{"compound": "Al2Er", "space_group": "#227", "method": "DFT-PBE", "volume per atom [Å³ per atom]": 20.4}
{"compound": "monoclinic In2Ge2O7", "method": "DFT (LDA)", "electron band mass [mₑ]": 0.23}
{"compound": "CoZrAs", "space_group": "#216", "method": "DFT-PBE", "volume per atom [Å³ per atom]": 16.6}
{"compound": "ordered In0.4Ga0.4Al0.2N", "space_group": "#44", "method": "DFT (LDA)", "electron band mass [mₑ]": 0.12}
{"compound": "RuTiO4", "space_group": "Cmmm", "method": "DFT-PBEsol", "ΔEf [eV per atom]": -2.06}
{"compound": "ordered W0.75Mo0.25Se2", "space_group": "#187", "system": "+0.5% isotropic strain within the (0001) plane", "method": "GFN1-xTB (tight binding)", "electron band mass [mₑ]": 1.04}
{"compound": "beta-GaN", "system": "uniaxial [111] strain of -1.5%", "method": "DFT-PBE", "strain-induced change in total energy [meV atom⁻¹]": 2.881, "axial stress under uniaxial loading (tensile positive) [GPa]": -5.154}
{"compound": "CuNi2Co", "space_group": "#12", "system": "-1% isotropic strain within the (001) plane", "method": "EAM (force field)", "volume per atom [Å³ per atom]": 11.1}
{"compound": "VNaPO5", "space_group": "#15", "system": "magnetic ordering: ferromagnetic", "method": "AM05", "volume per atom [Å³ per atom]": 10.9, "experimental value": "VNaPO5 (P21/c): volume = 11.10 Å³/atom (293 K, diffraction)"}
{"compound": "InVP2Cl2", "space_group": "P-6m2", "method": "PBE+D3(BJ)", "computed band-gap energy [eV]": 0.00}
{"compound": "alpha-CdSO4", "space_group": "#31", "system": "+1.5% isotropic strain within the (001) plane", "method": "DFT-PBE", "distance from O to its farthest first-shell neighbor [Å]": 1.513, "out-of-plane strain normal to (001) [%]": -1.359}
{"compound": "VZrSiGe", "space_group": "#25", "method": "vdW-DF-cx", "average DOS within approximately ±0.2 eV of the Fermi level [states/eV per atom]": 0.852}